{"formula": "Ir3ThB2", "sg": "P6/mmm", "xc": "DFT-r2SCAN", "maximum magnetic moment on an individual atom [Bohr magnetons]": 0.11, "volume magnetization μ_0M [T]": 0.03, "magnitude of the spin polarization at the Fermi level [%]": 11}
{"formula": "vanadyl hydroxide (VO(OH)2)", "sg": "Amm2", "xc": "r²SCAN+rVV10", "maximum magnetic moment on an individual atom [Bohr magnetons]": 0.70, "volume magnetization μ_0M [T]": 0.00, "magnetic energy difference ΔE = E_other − E_FM (lowest-energy other order) [meV per magnetic atom]": -13}
{"formula": "gamma′-NiFe3N", "experiment": "saturation moment per atom 1.43 μB (powder)", "xc": "DFT-r2SCAN", "maximum magnetic moment on an individual atom [Bohr magnetons]": 2.57, "volume magnetization μ_0M [T]": 1.94, "magnetic energy difference ΔE = E_other − E_FM (lowest-energy other order) [meV per magnetic atom]": 102}
{"formula": "MoUB2", "sg": "Pnma", "xc": "DFT-r2SCAN", "maximum magnetic moment on an individual atom [Bohr magnetons]": 1.46, "volume magnetization μ_0M [T]": 0.00, "magnitude of the spin polarization at the Fermi level [%]": 0.0, "magnetic energy difference ΔE = E_other − E_FM (lowest-energy other order) [meV per magnetic atom]": -11.8}
{"formula": "Y4MgCo6Ge6", "sg": "Im-3m", "xc": "DFT-r2SCAN", "remark": "the magnetic order is undecided", "maximum magnetic moment on an individual atom [Bohr magnetons]": 1.09, "volume magnetization μ_0M [T]": 0.00, "magnitude of the spin polarization at the Fermi level [%]": 0.0, "magnetic energy difference ΔE = E_other − E_FM (lowest-energy other order) [meV per magnetic atom]": -31}
{"formula": "AlLi3", "sg": "Pm-3m", "xc": "DFT-r2SCAN", "maximum magnetic moment on an individual atom [Bohr magnetons]": 0.06, "volume magnetization μ_0M [T]": 0.06, "magnitude of the spin polarization at the Fermi level [%]": 11, "magnetic energy difference ΔE = E_other − E_FM (lowest-energy other order) [meV per magnetic atom]": 5}
{"formula": "Os4CeP12", "sg": "Im-3", "xc": "DFT-r2SCAN", "maximum magnetic moment on an individual atom [Bohr magnetons]": 0.49, "volume magnetization μ_0M [T]": 0.00, "magnetic energy difference ΔE = E_other − E_FM (lowest-energy other order) [meV per magnetic atom]": -11}
{"formula": "Ga4ZnFeSc", "sg": "P4/mmm", "xc": "DFT-r2SCAN", "maximum magnetic moment on an individual atom [Bohr magnetons]": 2.19, "volume magnetization μ_0M [T]": 0.00, "magnitude of the spin polarization at the Fermi level [%]": 0.0, "magnetic energy difference ΔE = E_other − E_FM (lowest-energy other order) [meV per magnetic atom]": -147.1}
{"formula": "HfMnAg2S4", "sg": "Pm", "xc": "r²SCAN+rVV10", "maximum magnetic moment on an individual atom [Bohr magnetons]": 4.25, "volume magnetization μ_0M [T]": 0.00, "magnetic energy difference ΔE = E_other − E_FM (lowest-energy other order) [meV per magnetic atom]": -19}
{"formula": "Ca2YPt", "sg": "Cmcm", "xc": "DFT-r2SCAN", "maximum magnetic moment on an individual atom [Bohr magnetons]": 0.11, "volume magnetization μ_0M [T]": 0.08, "magnitude of the spin polarization at the Fermi level [%]": 39}
{"formula": "CuBa2O3", "sg": "Immm", "xc": "DFT-r2SCAN", "maximum magnetic moment on an individual atom [Bohr magnetons]": 0.41, "volume magnetization μ_0M [T]": 0.00, "magnetic energy difference ΔE = E_other − E_FM (lowest-energy other order) [meV per magnetic atom]": -50}
{"formula": "AuRb2", "sg": "Fm-3m", "xc": "DFT-r2SCAN", "maximum magnetic moment on an individual atom [Bohr magnetons]": 0.08, "volume magnetization μ_0M [T]": 0.06, "magnitude of the spin polarization at the Fermi level [%]": 39, "magnetic energy difference ΔE = E_other − E_FM (lowest-energy other order) [meV per magnetic atom]": 38}
{"formula": "InTi3N", "sg": "Pm-3m", "xc": "r²SCAN+rVV10", "maximum magnetic moment on an individual atom [Bohr magnetons]": 0.37, "volume magnetization μ_0M [T]": 0.00, "magnitude of the spin polarization at the Fermi level [%]": 0.0, "magnetic energy difference ΔE = E_other − E_FM (lowest-energy other order) [meV per magnetic atom]": -7}
{"formula": "PbBa8P4", "sg": "I-4", "xc": "DFT-r2SCAN", "maximum magnetic moment on an individual atom [Bohr magnetons]": 0.34, "volume magnetization μ_0M [T]": 0.05, "magnitude of the spin polarization at the Fermi level [%]": 100}
{"formula": "HgNi3RbS2", "sg": "R-3m", "xc": "DFT-r2SCAN", "remark": "the magnetic order is undecided", "maximum magnetic moment on an individual atom [Bohr magnetons]": 0.07, "volume magnetization μ_0M [T]": 0.00, "magnitude of the spin polarization at the Fermi level [%]": 0.0, "magnetic energy difference ΔE = E_other − E_FM (lowest-energy other order) [meV per magnetic atom]": -1}
{"formula": "FeLiSe2", "sg": "I-42d", "xc": "r²SCAN+rVV10", "maximum magnetic moment on an individual atom [Bohr magnetons]": 3.48, "volume magnetization μ_0M [T]": 0.00, "magnetic energy difference ΔE = E_other − E_FM (lowest-energy other order) [meV per magnetic atom]": -456}
{"formula": "manganese tribromide (MnBr3)", "sg": "P3_1", "xc": "r²SCAN+rVV10", "maximum magnetic moment on an individual atom [Bohr magnetons]": 3.79, "volume magnetization μ_0M [T]": 0.44, "magnetic energy difference ΔE = E_other − E_FM (lowest-energy other order) [meV per magnetic atom]": 24}
{"formula": "molybdenum trifluoride (MoF3)", "sg": "R-3c", "experiment": "ordered moment 3 μB (distorted ReO3 type, for Mo)", "xc": "DFT-HSE06", "maximum magnetic moment on an individual atom [Bohr magnetons]": 1.71, "volume magnetization μ_0M [T]": 0.00}
{"formula": "Rh4Sc5Lu", "sg": "P4/mmm", "xc": "DFT-r2SCAN", "remark": "the magnetic order is undecided", "maximum magnetic moment on an individual atom [Bohr magnetons]": 0.13, "volume magnetization μ_0M [T]": 0.00, "magnitude of the spin polarization at the Fermi level [%]": 0.0, "magnetic energy difference ΔE = E_other − E_FM (lowest-energy other order) [meV per magnetic atom]": -1}
{"formula": "MnGeTe2", "sg": "I4_1/amd", "xc": "r²SCAN+rVV10", "maximum magnetic moment on an individual atom [Bohr magnetons]": 4.40, "volume magnetization μ_0M [T]": 0.00, "magnetic energy difference ΔE = E_other − E_FM (lowest-energy other order) [meV per magnetic atom]": -50}
{"formula": "CoMg2BaH8", "sg": "R-3m", "xc": "r²SCAN+rVV10", "maximum magnetic moment on an individual atom [Bohr magnetons]": 0.66, "volume magnetization μ_0M [T]": 0.00, "magnitude of the spin polarization at the Fermi level [%]": 0.0, "magnetic energy difference ΔE = E_other − E_FM (lowest-energy other order) [meV per magnetic atom]": -11}
{"formula": "2H-tantalum disulfide", "xc": "r²SCAN+rVV10", "remark": "the magnetic order is undecided", "maximum magnetic moment on an individual atom [Bohr magnetons]": 0.30, "magnitude of the spin polarization at the Fermi level [%]": 52}
{"formula": "NiCoF4", "sg": "Cmmm", "xc": "r²SCAN+U", "maximum magnetic moment on an individual atom [Bohr magnetons]": 2.64, "volume magnetization μ_0M [T]": 0.17, "magnetic energy difference ΔE = E_other − E_FM (lowest-energy other order) [meV per magnetic atom]": -16}
{"formula": "BeFe2", "sg": "I4/mmm", "xc": "DFT-r2SCAN", "maximum magnetic moment on an individual atom [Bohr magnetons]": 2.56, "volume magnetization μ_0M [T]": 1.78, "magnitude of the spin polarization at the Fermi level [%]": 48, "magnetic energy difference ΔE = E_other − E_FM (lowest-energy other order) [meV per magnetic atom]": 103}
{"formula": "CrBeP4", "sg": "P2/m", "xc": "DFT-r2SCAN", "maximum magnetic moment on an individual atom [Bohr magnetons]": 2.03, "volume magnetization μ_0M [T]": 0.00, "magnitude of the spin polarization at the Fermi level [%]": 0.0, "magnetic energy difference ΔE = E_other − E_FM (lowest-energy other order) [meV per magnetic atom]": -115}
{"formula": "V3Co3Ni17P6", "sg": "R3m", "xc": "DFT-r2SCAN", "maximum magnetic moment on an individual atom [Bohr magnetons]": 1.88, "volume magnetization μ_0M [T]": 0.20, "magnitude of the spin polarization at the Fermi level [%]": 34}
{"formula": "La3Tl", "sg": "Pm-3m", "xc": "DFT-r2SCAN", "remark": "the magnetic order is undecided", "maximum magnetic moment on an individual atom [Bohr magnetons]": 0.23, "volume magnetization μ_0M [T]": 0.09, "magnitude of the spin polarization at the Fermi level [%]": 17, "magnetic energy difference ΔE = E_other − E_FM (lowest-energy other order) [meV per magnetic atom]": 3}
{"formula": "Ga2ScFeO6", "sg": "R3", "xc": "r²SCAN+U", "remark": "the magnetic order is undecided", "maximum magnetic moment on an individual atom [Bohr magnetons]": 3.99, "volume magnetization μ_0M [T]": 0.00, "magnetic energy difference ΔE = E_other − E_FM (lowest-energy other order) [meV per magnetic atom]": 0.0}
{"formula": "ZrMnAg2S4", "sg": "Pm", "xc": "r²SCAN+rVV10", "maximum magnetic moment on an individual atom [Bohr magnetons]": 4.20, "volume magnetization μ_0M [T]": 0.00, "magnetic energy difference ΔE = E_other − E_FM (lowest-energy other order) [meV per magnetic atom]": -25}
{"formula": "iron(II) fluoride (FeF2)", "sg": "Pbca", "experiment": "FeF2 (amorphous): saturation moment per atom 1.3 μB (film, approximate; saturated at high field, below 21 K, magnetization); FeF2 (rutile, P42/mnm): ordered moment 3.93 μB (single crystal, for Fe, high-energy nonresonant magnetic x-ray diffraction)", "xc": "r²SCAN+U", "maximum magnetic moment on an individual atom [Bohr magnetons]": 3.49, "volume magnetization μ_0M [T]": 0.00, "magnetic energy difference ΔE = E_other − E_FM (lowest-energy other order) [meV per magnetic atom]": -11}
{"formula": "RuFeMnTa", "sg": "F-43m", "xc": "DFT-r2SCAN", "maximum magnetic moment on an individual atom [Bohr magnetons]": 3.62, "volume magnetization μ_0M [T]": 0.00, "magnitude of the spin polarization at the Fermi level [%]": 0.0, "magnetic energy difference ΔE = E_other − E_FM (lowest-energy other order) [meV per magnetic atom]": -42}
{"formula": "Mn3As2", "sg": "P-3m1", "experiment": "Mn3As2 (C2/m): ordered moment 4.48 μB (for Mn, give or take 0.13, the largest of four Mn sites, at 3 K, by neutron diffraction, on a powder), net moment 0.198 μB/atom (in a field of 10 kOe, at a low temperature, by magnetometry, on a powder)", "xc": "DFT-r2SCAN", "maximum magnetic moment on an individual atom [Bohr magnetons]": 4.30, "volume magnetization μ_0M [T]": 0.00, "magnetic energy difference ΔE = E_other − E_FM (lowest-energy other order) [meV per magnetic atom]": -334}